When TiMo$_{5}$Pt$_{2}$ (P-4m2) is calculated with DFT-PBEsol, the formation enthalpy is -0.25 eV per atom.
When Nb$_{2}$CSn MAX phase is calculated with DFT-r2SCAN, the formation enthalpy is -0.52 eV per atom.
We ran MACE-MPA-0 (machine-learned potential) on ZrGeC$_{2}$ (R3m) and found that its formation enthalpy is 0.33 eV per atom.
We ran DFT-PBEsol on MgPb2S2Se (I4/mmm) and found that its formation enthalpy is -0.77 eV per atom.
We ran DFT-r2SCAN on PtAg$_{3}$ (Pmmm) and found that its formation enthalpy is -0.02 eV per atom.
When cadmoselite (CdSe) is calculated with SCAN, the formation enthalpy is -0.69 eV per atom. In experiments on CdSe (P63mc), the formation enthalpy is -140 kJ/mol (298 K, thermochemical tables).
When antiperovskite Ti3InC (Pm-3m) is calculated with PET-OMAD-S (machine-learned potential), the formation enthalpy is -0.63 eV per atom.
When HfTi$_{2}$C$_{3}$ (I4/mmm) is calculated with SevenNet-l3i5 (machine-learned potential), the formation enthalpy is -0.87 eV per atom.
We ran DFT-PBEsol on WMoC2 (P-6m2) and found that its formation enthalpy is -0.24 eV per atom.
When V2WCN2 (P3m1) is calculated with DFT-r2SCAN, the formation enthalpy is -0.87 eV per atom.
We ran DFT-PBEsol on Zr$_{2}$RuN (P6$_{3}$/mmc) and found that its formation enthalpy is -1.02 eV per atom.
We ran PET-OMat-S (machine-learned potential) on Li2CAs2 (I4/mmm) and found that its formation enthalpy is 0.17 eV per atom.
When WNbGeSi3 (P4mm) is calculated with PET-OMat-S (machine-learned potential), the formation enthalpy is -0.31 eV per atom.
When MoRuSi (F-43m) is calculated with PET-OMAD-S (machine-learned potential), the formation enthalpy is -0.21 eV per atom.
When ordered Mg$_{0.5}$Zn$_{0.5}$Se (P3m1) is calculated with DFT (LDA), the formation enthalpy is -0.93 eV per atom.
We ran PBEsol+SOC on α-GeTe (R3m) (remark: doubtful: it includes the strain energy of another functional's geometry) and found that its formation enthalpy is -0.07 eV per atom. As measured, it has a formation enthalpy of -7.8 kcal/mol (298 K).
We ran DFT-PBEsol on Cs3KI4 (Pm-3m) and found that its formation enthalpy is -1.66 eV per atom.
We ran AM05 on CaAl$_{2}$Ge$_{2}$ (P-3m1) and found that its formation enthalpy is -0.38 eV per atom.
When ScInAl$_{2}$N$_{4}$ (P4mm) is calculated with MS2, the formation enthalpy is -0.98 eV per atom.
When TaWMo (P3m1) is calculated with DFT-r2SCAN, the formation enthalpy is -0.10 eV per atom.
When Li$_{5}$Mg$_{3}$ (Cmmm) is calculated with DFT-PBEsol, the formation enthalpy is -0.05 eV per atom.
When WSi$_{2}$Ru (Fm-3m) is calculated with DFT-PBE, the formation enthalpy is -0.13 eV per atom.
We ran DFT-r2SCAN on InGa$_{2}$PBi$_{2}$ (I-4m2) and found that its formation enthalpy is -0.06 eV per atom.
We ran DFT-PBEsol on marcasite FeS$_{2}$ and found that its formation enthalpy is -0.71 eV per atom. Experimentally, it has a formation enthalpy of -169.4 kJ/mol (marcasite, 298 K).
We ran DFT-r2SCAN on NbHfCN (P4/mmm) and found that its formation enthalpy is -1.27 eV per atom.
When NbTa2C3 (I4/mmm) is calculated with PET-OMat-S (machine-learned potential), the formation enthalpy is -0.60 eV per atom.
When CaAl2Ga2 (P-3m1) is calculated with AM05, the formation enthalpy is -0.15 eV per atom.
When VCoSi (F-43m) is calculated with vdW-DF-cx, the formation enthalpy is -0.58 eV per atom.
We ran DFT-r2SCAN on gamma-TiAl (P4/mmm) and found that its formation enthalpy is -0.45 eV per atom. As measured, it has a formation enthalpy of -72.7 kJ/mol.
When Ga$_{2}$InAs$_{2}$Sb (I-4m2) is calculated with PET-OMAD-S (machine-learned potential), the formation enthalpy is -0.19 eV per atom.
We ran DFT-PBE on RuIr (P-3m1) (remark: doubtful: it includes the strain energy of another functional's geometry) and found that its formation enthalpy is -0.01 eV per atom.
When Na$_{2}$In (I4/mcm) is calculated with DFT-r2SCAN, the formation enthalpy is -0.13 eV per atom.